With HSE06, we obtain for a Si atom (bonded to 4 O at 1.59 to 1.66 Å; 2.4 Å into the amorphous SiO2 from the Si/SiO2 interface at the channel's lower face) in a stack of Al2O3/SiO2 on a (001)-oriented silicon substrate (remark: one small model of the interface) an IAO partial charge on Si in the ground state of 1.84 e.
With r2SCAN, we obtain for Sn solute at the (11-22)[1-100] symmetrical tilt grain boundary in hcp Ru (on the most open Ru site of the GB, 1 solute/0.95 nm²) (remark: this method missed its lab check) a segregation energy from substitutional solution in bulk ruthenium (negative when the solute is bound) of -0.56 eV.
With rev-vdW-DF2//r²SCAN+rVV10, we obtain for SiH(NMe2)3 adsorbed on bare monoclinic HfO2(-111) (molecularly adsorbed at 0.76 per nm²) (remark: not checked against measurements) an E_ads (negative for stable adsorption) of -1.56 eV.
Calculations on a free pair of neutral neon and sodium atoms (lowest potential curve found, separated-atom asymptote set to zero) with scalar-relativistic Hartree-Fock (remark: not checked against measurements) yield a pair potential V(r) at r = 0.35 Å of 789.1 eV, a pair potential V(r) at r = 0.4 Å of 554.8 eV, a pair potential V(r) at r = 0.45 Å of 399.9 eV, a pair potential V(r) at r = 0.5 Å of 295.7 eV, a pair potential V(r) at r = 0.6 Å of 175.3 eV and a pair potential V(r) at r = 0.7 Å of 116.5 eV.
With RPBE//rev-vdW-DF2, we obtain for SiFI3 adsorbed on Ti5Si3(0001) exposing both Si and Ti atoms (remark: the same calculation in rev-vdW-DF2 missed its lab check; some starts fell apart, so it may be short-lived) an adsorption energy (negative values indicate binding) of -0.51 eV and a formation energy (gas-phase reference states: HF, SiH4, HI, H2) of -3.32 eV.
Calculations on In(NCO)2⁻(g) → In(NCO)⁻(g) + NCO(g) with ωB97M-V//ωB97X-D3(BJ) (remark: not checked against measurements) yield a dissociation energy at 0 K of 4.63 eV.
Calculations on a surface O atom (bonded to Ga, Zn and In, and to Zn of the adsorbate; 1.9 Å below the adsorbate-free surface's top heavy atom) beside intact adsorbed ZnCl2 on bare amorphous InGaZnO4 (coverage 0.86 per nm²) with r²SCAN on r²SCAN+rVV10 geometries (remark: one small patch, and a learned potential made the glass) yield a Bader atomic charge q(O) in the electronic ground state of -1.29 e and a QTAIM charge of O in the presence of the core hole, including the hole's charge of -0.81 e.
Calculations on a Ga atom (bonded to 4 O; 3.62 Å from the defect) at an O vacancy holding one H (charge -1; as H on metal; the missing O was bonded to 2 Ga and 1 Zn; nearest metals Ga at 1.4 Å, Zn at 1.5 Å, Ga at 2.1 Å, Zn at 3.1 Å and Ga at 3.3 Å) in amorphous gallium zinc oxide with an atomic Ga:Zn ratio of 2:1 with r2SCAN (remark: not checked against measurements; a learned potential made the glass; metals trap two of the electrons, and in HSE06 such forms are almost never as stable as charge +1; without the cell's charged background, about 0.2 eV higher per unit of positive charge; with the core hole its sign may differ) yield an initial-state gallium 1s core-electron binding energy minus its mean value in the film without defects of -0.16 eV and an initial-state Ga 1s core-level binding energy shift relative to the same atom in the defect-free structure of 0.04 eV.
With r²SCAN+rVV10, we obtain for a surface O atom (bonded to H and Si, and to In of the adsorbate; donating an H bond to O; 0.1 Å below the adsorbate-free surface's top heavy atom) beside the adsorbed product of the step O-H* + InMe3 → O-InMe2* + CH4 on (101) surface of α-cristobalite SiO2 with a single-silanol density of 4.9 nm⁻² (areal coverage of 0.61 per square nanometer) (remark: the product may have lower forms) a r(O-H) of 0.97 angstrom, a r(O-Si) of 1.66 angstrom, a d(O–In_ads) of 2.41 angstrom and a H···O distance of the donated hydrogen bond of 2.20 angstrom.
With r²SCAN+rVV10//rev-vdW-DF2, we obtain for SiH(CH3)2* dissociation to Si(CH3)2* + H* at the (110) surface of molybdenum (remark: the same calculation in rev-vdW-DF2 missed its lab check) an energy barrier for the surface reaction from the adsorbed initial state of 0.14 eV.
Calculations on a recoiling Ge atom in SiGe (F-43m) (bonded to 4 Si, 144-atom cell at 0 K, kicked along [0.75 0.4 1], 54° from pointing at a bonded neighbour, on a line that passes 1.3 Å from the Ge atom 3.7 Å ahead, one trajectory after a recoil of 24.8 eV) with r²SCAN molecular dynamics yield a recoil atom displacement after 668.17 fs of 7.52 angstrom.
With r²SCAN+rVV10, we obtain for single-layer SnSe with the SnS-type structure (at +2% biaxial strain, uniform polarization reversal at fixed lattice, s is the path length over all atoms) (remark: not checked against measurements) an energy difference ΔE from the initial state, evaluated at s = 0.14 Å of 16.7 meV per 4-atom cell, an energy difference ΔE from the initial state, evaluated at s = 0.31 Å of 67.5 meV per 4-atom cell, an energy difference ΔE from the initial state, evaluated at s = 0.51 Å of 96.0 meV per 4-atom cell, an energy difference ΔE from the initial state, evaluated at s = 0.63 Å of 91.0 meV per 4-atom cell and an energy difference ΔE from the initial state, evaluated at s = 0.8 Å of 80.8 meV per 4-atom cell.
With r2SCAN, we obtain for the Os vacancy on Al-terminated CsCl-type OsAl(111) (ideal cut, lowest-energy termination) (remark: not checked against measurements; may depend on the cell's size; uses lower magnetic states in which it wasn't relaxed; this ideal face wouldn't be stable in equilibrium) an effective formation energy at 300 °C relative to the stoichiometric bulk crystal of -0.95 eV.
Calculations on gaseous HfCp2H (name: bis(cyclopentadienyl)hydridohafnium) with binary-encounter-Bethe (BEB) theory on Hartree-Fock orbitals with an ωB97M-V threshold (remark: not checked against measurements; Hartree-Fock's electronic state may differ from DFT's) yield a total cross section for ionization by electron impact at 8 eV of 0.630 Å², a total cross section for ionization by electron impact at 10 eV of 1.53 Å², a total cross section for ionization by electron impact at 12 eV of 3.61 Å², a total cross section for ionization by electron impact at 15 eV of 6.42 Å², a total cross section for ionization by electron impact at 20 eV of 11.9 Å² and a total cross section for ionization by electron impact at 30 eV of 19.7 Å².
With PBEsol on r²SCAN geometries, we obtain for 1/2[1-10](110) slip in tantalum carbide (TaC) (#225) (biaxially compressed by 2% in the plane) (remark: not checked against measurements) a γ_usf with in-plane atomic positions held fixed and relaxation along the plane normal of 1814 mJ/m².
With r²SCAN+rVV10, we obtain for the reaction Si-C + HF → Si-F + H-C of one molecule with one Si-C bond in non-crystalline SiC hydrogenated to 42 at.% H (cell formula Si40C44H60) (at one 1.9 Å bond picked for a low transition state, with the attacked Si bonded to 4 C, and the leaving C to 4 Si at angles of 84°, 104° and 136° to the bond, in the product) (remark: the glass is a bond-switching model) a Si···C separation of the attacked centre and the leaving atom of 3.04 angstrom, an interatomic distance from the attacked Si center to the F of the reacting molecule of 1.66 angstrom, an interatomic distance between the reacting molecule's F and the migrating H of 1.95 angstrom and a distance between the leaving C and the transferred H of 1.09 angstrom.
With r²SCAN+rVV10, we obtain for the reaction Ru(EtCp)2 → Ru(EtCp)* + EtCp* (Ru(EtCp)2 = bis(ethylcyclopentadienyl)ruthenium) on clean (111) surface of copper (0.88 nm² supercell) (remark: this method missed its lab check on barriers; from a constrained structure, not a true saddle) a transition-state energy relative to the adsorbed state of 0.98 eV and a ΔE‡ relative to the separated reactants of -0.13 eV.
Calculations on a Zn atom (bonded to 4 O at 1.94 to 2.08 Å) in amorphous 2:1:2 indium-gallium-zinc oxide (no defects, quench #4) with r²SCAN with semicore states (remark: such values missed their lab check; a learned potential made the glass) yield a nuclear quadrupole coupling constant C_Q of ⁶⁷Zn of -26.9 MHz.
Calculations on the Cl(Si) defect in diamond cubic silicon (charge +2, spin 1/2, about C2v symmetry, nucleus: Si with 3 Si at 2.33 to 2.35 Å and 1 Cl at 2.47 Å, 4.42 Å from the atom with the most spin, mean of 2 alike) with r²SCAN on HSE06 geometries (remark: the isotropic part lacks core polarization) yield a ²⁹Si Fermi contact term of -24.1 MHz and a ²⁹Si anisotropic hyperfine parameter b (with A∥ = a + 2b) of -9.13 MHz.
With RPBE-D3//r²SCAN+rVV10, we obtain for HF adsorbed on GaAs(100)-(2×2), ending in As-S pairs (molecularly adsorbed at 0.78 per nm²) (remark: not checked against measurements) an E_ads (negative for stable adsorption) of -0.30 eV.
With HSE06-D3(BJ)//r²SCAN+rVV10, we obtain for the reaction Zn* + 2 CH3COOH(g) → Zn vacancy holding 2 H + Zn(CH3COO)2(g) at a top Zn atom (originally bonded to 3 O) on adsorbate-free wurtzite ZnO(10-10) (1.34 nm² surface cell) (remark: r2SCAN+rVV10 missed its lab check on which materials etch) an overall reaction energy per removed atom of -0.27 eV.
Calculations on the gas-phase reaction Al(OH)3 → Al(OH)2 + OH with ωB97M(2)//PBE0-D3(BJ) (remark: not checked against measurements) yield a BDE at 298 K of 536.5 kJ mol⁻¹.
With r²SCAN-D4//ωB97X-D3(BJ), we obtain for gaseous CrOBr (name: bromooxochromium) (remark: not checked against measurements) an ionization energy without geometry relaxation of 9.13 eV, an EA (vertical) of 1.71 eV, an adiabatic electron affinity EA_ad of 1.92 eV and a negative-ion vertical detachment energy of 2.13 eV.
With r²SCAN-D4/SMD//B3LYP-D4, we obtain for the Si–O cleavage reaction Si(OH)3–OHf(OH)3 + F⁻ in water (hafnium silicate cluster model) (microsolvated by 3 extra waters, 1 mol/L etchant, associative route) (remark: this method missed its lab check; the metal has fewer neighbors than in many solids, so may react far more easily than its film; the metal may hold too few waters; forms with a further bridge, which can be much lower, were left out) an effective activation Gibbs energy at 25 °C (maximum rise above the lowest preceding minimum, reactants included) of 67.0 kJ mol⁻¹ and a log10 of the reaction rate per bond in 1/s from the Eyring equation at 25 °C with 1 M etchant of 1.0.
With a collision-limit estimate on ωB97M(2)//PBE0-D3(BJ), we obtain for the gas-phase reaction [Y(NMe2)3]2 → 2 Y(NMe2)3 (remark: not checked against measurements) a log10 k_∞ (s⁻¹), upper bound, 200 °C of -8.1, a log10 k_∞ (s⁻¹), upper bound, 300 °C of -3.3 and a log10 k_∞ (s⁻¹), upper bound, 400 °C of 0.1.
In the lab, IrSi (Pnma) shows a work function of 5.08 eV (photoemission in UHV). With rev-vdW-DF2, we obtain for a (102)-oriented surface of iridium monosilicide (IrSi) (#62) (outer planes as cut: Ir/Si/Si/Ir at depths of 0.0/0.1/0.4/0.5 Å, axes: 5.6 × 3.3 × 6.3 Å) (remark: not checked against measurements) a work function Φ of 5.1 eV.
With TASK, we obtain for a near-interface Ga dangling bond with three N back-bonds at SiO2 on both polar faces of GaN (0.6 Å deep in GaN, interface 1, Ga-face (0001) GaN/SiO2) (remark: one site in one model; the same calculation in HSE06 failed its lab check on Si and SiC) an effective Hubbard correlation energy U of the defect at charge 0 of 0.92 eV.
With ωB97M-V//ωB97X-D3(BJ), we obtain for dissociative electron attachment to gas-phase Nb(SH)4 forming SH⁻ and Nb(SH)3 (remark: not checked against measurements) a minimum energy thermochemically required for the reaction at 0 K of 1.13 eV.
With harmonic transition-state theory on optB88-vdW//rev-vdW-DF2, we obtain for the reaction CNH* → NH* + C* on Si-terminated PtSi(011) (axes b < a < c) (remark: the same calculation in rev-vdW-DF2 missed its lab check on barriers; the surface itself rearranges) a log₁₀ of the forward rate constant k_f (s⁻¹) at 200 °C of -11.5, a log₁₀ of the forward rate constant k_f (s⁻¹) at 300 °C of -7.5, a log₁₀ of the forward rate constant k_f (s⁻¹) at 400 °C of -4.7 and a log10(k_rev/s⁻¹) at 300 °C, per site at unit coverages of 2.0.
With rev-vdW-DF2, we obtain for the band of the Ga-O stretch of OH bonded to Ga (the 3rd highest in wavenumber of 3 such; 2 modes per cell) on hydroxylated β-Ga2O3(010), with 5.8 terminal OH and 5.8 bridging OH per nm² (1.4 nm² cell) (remark: not checked against measurements) an infrared band strength per cell for out-of-plane polarisation of 5.4 km/mol.
With rev-vdW-DF2, we obtain for a bilayer of α-In2Se3-type Ga2Se3 (fourfold side down) in AbBcA BcCaB stacking (stacking written from the bottom layer up, anion sites capitalized) (remark: not checked against measurements; rough, as the gap is nearly or fully closed) a dipole potential step (upper vacuum relative to lower vacuum) of -1967.0 mV, an interlayer shear mode frequency in the rigid-layer approximation of 13.8 1/cm and an interlayer breathing mode frequency in the rigid-layer approximation of 22.1 1/cm.
With PBEsol, we obtain for wz-AlN:Ca,Zr with 16.7% Ca and 16.7% Zr as percentages of all cation sites ((0001) film, 0% biaxial strain, one Al32Ca8Zr8N48 SQS) (remark: not checked against measurements) a cell length a of 3.310 angstrom and a c-axis lattice parameter of 5.136 angstrom.